Benchmark for Mg2Er Laves phase

Lattice constant a. Measurements give 6.003 Å (MgZn2 type), 6 Å (diffraction) and 6.004 Å (MgZn2 type). Calculations give 6.074 Å with GGA-PBEsol.

Volume. In the lab it is 25.20 Å³/atom (diffraction). Calculations give 25.34 Å³/atom with r²SCAN, 25.52 Å³/atom with GGA-PBE, 26.12 Å³/atom with GGA-PBEsol and 25.36 Å³/atom with PET-OMat-S (machine-learned potential).

Lattice constant c. In the lab it is 9.7 Å (MgZn2 type (C14)), 9.736 Å (MgZn2 type), 9.68 Å (4 K, neutron powder diffraction) and 9.71 Å (MgZn2 type). Calculations give 9.81 Å with GGA-PBEsol.